Simulation summary

BaMnSbF (space group P4/nmm)
functional: PBE
formation energy: -1.74 eV/atom

FeTi2VO7 (space group P-1)
functional: r2SCAN+U
lead of parallel spins over the best other order: -97 meV per magnetic atom

La2SeS2 (space group No. 62)
functional: r2SCAN
formation energy: -2.44 eV/atom

AlNbSe4I4 (space group No. 2)
functional: r2SCAN+rVV10
theoretical band gap: 0.00 eV

LiMnPd2O4 (space group No. 66)
functional: r2SCAN+U
volume: 11.5 Å³/atom

Hf3PdAu2Al3 (space group I-4m2)
functional: r2SCAN
volume: 20.1 Å³/atom

CsAlI4 (space group No. 82)
functional: an optimally tuned hybrid with spin-orbit coupling
theoretical band gap: 5.89 eV

Fe2(PO4)Cl (space group No. 88)
functional: r2SCAN+U
volume: 13.4 Å³/atom
experiment: Fe2(PO4)Cl (C2/c): volume 13.54 Å³/atom (diffraction)

Sr4MnO5 (space group P-1)
functional: r2SCAN+U
largest atomic moment: 3.85 μB
magnetisation: 0.00 T
lead of parallel spins over the best other order: -74 meV per magnetic atom

BaB8O7N4 (space group C2)
functional: the learned potential PET-MAD, at its own relaxed structure and not DFT's
volume, as a learned potential alone relaxes it: 11.49 Å³ per atom
formation energy, as a learned potential alone relaxes it: -2.186 eV per atom
energy above rivals, as a learned potential alone relaxes it: 63 meV per atom

double perovskite Ca2CoTeO6
functional: r2SCAN
density: 5.13 g/cm³
energy above competing phases: 35 meV/atom
cohesive energy: 4.97 eV/atom

Rb2RaSiS4 (space group No. 121)
functional: r2SCAN+rVV10
magnetic moment: 0.00 μB/atom

Ti2N2BrF (space group No. 2)
functional: r2SCAN+rVV10
bulk modulus: 47 GPa

NaB2F7 (space group No. 11)
functional: PBE
density: 1.80 g/cm³
energy above competing phases: -5 meV/atom
cohesive energy: 5.07 eV/atom

TlWF7 (space group No. 146)
functional: r2SCAN
volume: 16.8 Å³/atom

Lu3Cd (space group No. 194)
functional: r2SCAN
shear modulus: 29 GPa
Young's modulus: 74 GPa

Li12Si2B3 (space group No. 191)
functional: PBE
density: 1.20 g/cm³
energy above competing phases: 83 meV/atom
cohesive energy: 2.88 eV/atom
states at Fermi level: 0.14 per eV per atom

NaO2 (space group No. 58)
functional: r2SCAN+rVV10
volume: 12.8 Å³/atom
experiment: volume 13.53 Å³/atom (diffraction)

ScMg2Cu (space group P4/nmm)
functional: r2SCAN
magnetic moment: 0.00 μB/atom

Cr3MnZnB5 (space group No. 63)
functional: r2SCAN
bulk modulus: 196 GPa

La2Fe17 (space group No. 166)
functional: r2SCAN
magnetic moment: 2.31 μB/atom

thortveitite-type Sc2Si2O7
functional: HSE06
theoretical least direct gap: 6.58 eV

Fe2WO6 (space group No. 136)
functional: PBE
theoretical least direct gap: 0.69 eV

KPtTaTe3 (space group No. 11)
functional: r2SCAN
density: 7.76 g/cm³
cohesive energy: 4.20 eV/atom
states at Fermi level: 0.03 per eV per atom